First-principles data

MACE-MPA-0 (machine-learned potential) predicts that CaZnTeO5 [C2/c] (remark: without LO-TO splitting) has a highest optical phonon frequency at Γ of 739 cm^-1.
LDA gives YGaI₄ [C2/m, #12] (remark: without LO-TO splitting) a highest optical phonon frequency at Γ of 186 cm^-1.
PBEsol gives TaMnFeSn [F4̄3m, #216] (remark: without LO-TO splitting) a highest optical phonon frequency at Γ of 287 cm^-1.
PBEsol gives CaCu₂Zn₂ [I4/mmm, #139] (remark: without LO-TO splitting) a highest optical phonon frequency at Γ of 236 cm^-1.
PBEsol predicts that BaRh₂In [P6₃/mmc, #194] (remark: without LO-TO splitting) has a highest optical phonon frequency at Γ of 215 cm^-1.
PET-OMat-S+D3(BJ) (machine-learned potential) predicts that Ti₂Sn₃S₄Se₆ [Cm, #8] (remark: without LO-TO splitting) has a highest optical phonon frequency at Γ of 318 cm^-1.
rVV10 gives YInSe₃ [R3m, #160] (remark: without LO-TO splitting) a highest optical phonon frequency at Γ of 228 cm^-1.
SevenNet-l3i5 (machine-learned potential) gives Nb4SnC2P [P-6m2] (remark: without LO-TO splitting) a highest optical phonon frequency at Γ of 534 cm^-1.
MACE-MPA-0+D3(BJ) (machine-learned potential) gives LiNbO3-type magnesium titanate [R3c, #161] (remark: without LO-TO splitting) a highest optical phonon frequency at Γ of 802 cm^-1. Measurements on MgTiO3 (R-3) find a highest zone-centre phonon of 714 cm⁻¹ (powder, 293 K, Raman spectroscopy).
PET-OMAD-S (machine-learned potential) predicts that MgLaAgSi₂ [I4̄m2, #119] (remark: without LO-TO splitting) has a highest optical phonon frequency at Γ of 416 cm^-1.
MACE-MPA-0 (machine-learned potential) gives V₃Mo₂Ru [P4/mmm, #123] (remark: without LO-TO splitting) a highest optical phonon frequency at Γ of 324 cm^-1.
WC predicts that Ca₂MgS₃ [Immm, #71] (remark: without LO-TO splitting) has a highest optical phonon frequency at Γ of 280 cm^-1.